First-principles data

Crystal & Symmetry & Theory & Result & experimental value \\
\hline
GdNi$_5$ & #216 & r2SCAN meta-GGA & atomic volume 13.2 Å³ per atom & GdNi5 (P6/mmm): volume = 13.76 Å³/atom (diffraction) \\
Na$_3$(CO$_3$)F & #167 & r2SCAN meta-GGA & formation energy from the elements -2.14 eV atom⁻¹ & - \\
Li$_2$BeBr$_4$ & #164 & r2SCAN+rVV10 & atomic volume 22.5 Å³ per atom & - \\
chalcopyrite CaGeN$_2$ & - & DFT (PBE) & density ρ 4.31 g/cm3; formation energy with respect to competing phases -111 meV per atom; cohesion energy 4.66 eV atom⁻¹ & - \\
TiFe$_3$ & #225 & r2SCAN meta-GGA & density ρ 7.19 g/cm3; cohesion energy 4.79 eV atom⁻¹; electronic DOS g(E$_F$) 0.655 per eV per atom & - \\
K2FeAs2 & Ibam & r2SCAN meta-GGA & formation energy with respect to competing phases 39 meV per atom; electronic DOS g(E$_F$) 0.46 per eV per atom & - \\
SrV2O6 & Cmc21 & r2SCAN meta-GGA & net magnetic moment μ 0.00 μB per atom & - \\
Fe$_2$GaO$_4$ & #74 & r2SCAN+U & theoretical min. direct gap 0.76 eV & - \\
LaCoH$_6$ & #166 & r2SCAN meta-GGA & formation energy from the elements -0.47 eV atom⁻¹ & - \\
Ba$_2$Cu$_2$ThSe$_5$ & #12 & r2SCAN+rVV10 & bulk modulus B 50 GPa & - \\
Mn$_4$Rh$_3$Te$_4$ & #38 & r2SCAN+rVV10 & atomic volume 20.2 Å³ per atom & - \\
half-Heusler LaPdBi & - & r2SCAN meta-GGA & theoretical min. direct gap 0.62 eV & - \\